Calculated properties

According to r²SCAN, BaSrLuBiO6 (Pc) has an a-axis lattice thermal conductivity at room temperature (r2SCAN, phonon BTE) of 2.56 W/(m·K), a κph(300 K) parallel to b from the Peierls–Boltzmann equation at the r²SCAN level of 2.51 W/(m·K), a lattice thermal conductivity along [001] at room temperature obtained by solving the BTE with r2SCAN force constants of 2.44 W/(m·K), a phonon mean-free-path at a normalised accumulated thermal conductivity of 0.5 at room temperature (Peierls–Boltzmann equation, r²SCAN) of 23.9 nm, an isotropic average of the lattice thermal conductivity tensor at room temperature without isotopic disorder (phonon Boltzmann equation, r2SCAN meta-GGA) of 2.50 W/(m·K) and a r2SCAN BTE 4ph share of heat-carrying phonon scattering at room temperature of 14.6 %. At the r2SCAN+rVV10 level, orthorhombic MoO8V2 (Cmm2) shows a calculated band-gap energy of 1.2 eV. At the r²SCAN level, Er3Cu2Ga3 (Cmcm) (remark: 4f moments left out) shows a net magnetization of 0.0 μ_B/atom. At the GGA-PBEsol level, a (001)-oriented orthorhombic Ni2SnY2 surface (Immm) (spin polarization neglected) shows a γ_surf of 1.3 J/m². At the r²SCAN level, rosiaite-type CaO6Sb2 shows a phonon thermal conductivity κph in the direction where it is highest, from the Boltzmann equation with r2SCAN at room temperature of 16.06 W/(m·K). At the r2SCAN+rVV10 level, rhombohedral AlGaSb2 (R3m) shows a formation energy of -0.2 eV atom⁻¹. According to r²SCAN, rhombohedral N3PTh3 (R3m) (temperature: 300) has a phonon thermal conductivity κph in the direction where it is highest, from the Boltzmann equation with r2SCAN at room temperature of 10.24 W/(m·K), an isotropic average of the lattice thermal conductivity tensor at room temperature without isotopic disorder (phonon Boltzmann equation, r2SCAN meta-GGA) of 8.69 W/(m·K), a r2SCAN BTE 4ph share of heat-carrying phonon scattering at room temperature of 5.3 %, a phonon mean-free-path at a normalised accumulated thermal conductivity of 0.5 at room temperature (Peierls–Boltzmann equation, r²SCAN) of 57.8 nm, an a-axis lattice thermal conductivity at room temperature (r2SCAN, phonon BTE) of 10.24 W/(m·K) and a κph(300 K) parallel to b from the Peierls–Boltzmann equation at the r²SCAN level of 10.24 W/(m·K). According to r2SCAN, Reuss's bound at 300 K, cubic IK3O (Pm-3m) has a bulk modulus (Reuss bound) at room temperature calculated with r²SCAN of 19.4 GPa. According to HSE, tetragonal HoO4P (I4_1/amd) (remark: 4f levels left out) has a calculated band-gap energy of 8.1 eV. According to r²SCAN, the (20-1) surface of Cr2TiTe4 (C2/m) has a γ_surf of 0.3 J/m². At the Boltzmann equation in r2SCAN level, wurtzite MgSe (P63mc) shows a proportion of κL due to wave-like phonon tunnelling at room temperature (Boltzmann equation, r2SCAN) of 0.15 %, a ratio of κL in the most conductive direction to that in the least conductive at room temperature (Boltzmann transport, r²SCAN) of 1.17, a worst-direction phonon thermal conductivity kph at room temperature (Boltzmann transport, r2SCAN) of 23.58 W/(m·K), a mean relative phonon linewidth at room temperature (BTE, r2SCAN) of 0.74 % and a Tr(κL)/3 (r2SCAN, T = 300 K) of 24.9 W/(m·K). According to TASK, ZnGa2S4 (P-42m) has a calculated energy difference ΔEg between the smallest direct and fundamental band gaps in TASK of 0.00 eV. At the r2SCAN+rVV10 level, orthorhombic AsInTeZn (I2_12_12_1) shows a mean refractive index change per unit pressure of -22.49 10⁻³ per GPa, a largest stress-optical coefficient of 23.02 per TPa, a maximum acousto-optic figure of merit M2 for longitudinal waves of 41.70 10⁻¹⁵ s³/kg and a Brillouin figure (n⁷p²/ρv)_max of 796.5 10⁻⁹ m² s/kg. According to r2SCAN+rVV10, from the optical spectrum, tetragonal ScSnTi (P4/nmm) has a ħω_p (Drude) of 2.24 eV. At the r²SCAN level, tetragonal AgOSeTb (P4/nmm) shows a formation energy of -2.2 eV atom⁻¹. According to r2SCAN+rVV10, the (131) surface of GdZnSi3 (Cmmm) has a work function of 4.0 eV. At the time-dependent LDA level, EuIr2Si2 (I4/mmm) shows a position of the main maximum of −Im(1/ε) in TD-DFT of 20.2 eV. At the r²SCAN level, orthorhombic GaLaO3 (Pnma) shows a cell volume per atom of 12 Å^3/atom. Measurements on it find a volume of 11.74 Å³/atom (diffraction). According to r2SCAN+U with the gap of HSE06, with independent particles, spinel GeNi2O4 has a k (film, λ = 248 nm) of 0.10 and a real part of the film's complex refractive index at 248 nm of 2.53. According to strained cells' levels (r2SCAN, without spin-orbit coupling), cubic Br3SbSr3 (Pm-3m) has a deformation potential constant for holes of 1.6 eV. According to r2SCAN, from the Fermi surface, cubic BHf4N3 (Pm-3m) has a ⟨ωp⟩ of 5.72 eV. At the r²SCAN level, a (201)-oriented monoclinic Ni5Ru2 surface (C2/c) shows a work function of 5.0 eV. According to r²SCAN, orthorhombic Ca2Ga4O18Si5 (Cccm) has a phonon mean-free-path at a normalised accumulated thermal conductivity of 0.5 at room temperature (Peierls–Boltzmann equation, r²SCAN) of 56.7 nm and a r2SCAN BTE 4ph share of heat-carrying phonon scattering at room temperature of 18.8 %. According to r2SCAN, at 300 K with vibrations, BaLaGa3O7 (Cmm2) has a vibrationally corrected r²SCAN volume at room temperature of 15.22 Å^3/atom. At the GGA-PBEsol level, a (013)-oriented orthorhombic Ag3Au2Sn surface (Fddd) shows a work function of 4.7 eV. According to r2SCAN with independent particles and HSE06's gap, at long wavelengths, trigonal GeO6SrTe (P312) has a long-wavelength birefringence in the independent-particle approximation of 0.044 and a static refractive index in the independent-particle approximation of 1.77. At the r²SCAN level, hexagonal CuGeSe7Y3 (P6_3) shows a net magnetization of 0.0 μ_B/atom. According to Boltzmann equation in the hybrid HSE06, trigonal Nb4O15Sr5 (P-3c1) has a HSE06 BTE fraction of phonon thermal conductivity arising from intermode tunneling at room temperature of 39.36 % and an average phonon linewidth as a percentage of frequency at room temperature from a BTE calculation at the HSE06 level of 3.81 %. According to r²SCAN, tetragonal Cl4HgSr (I4_1/a) has a crystal density of 4.29 g/cm³, an energy relative to competing phases of 18 meV/atom and a cohesive energy per atom of 3.03 eV atom⁻¹. According to r²SCAN, monoclinic CCl2N2Sr2 (C2/m) has a G-modulus of 19 GPa and a Young modulus of 50 GPa. At the HSE level, monoclinic Hf3O12Sn4Ti (Pm) shows a formation energy of -2.5 eV atom⁻¹. At the r²SCAN level, orthorhombic AuNSc3 (Imma) shows a net magnetization of 0.0 μ_B/atom.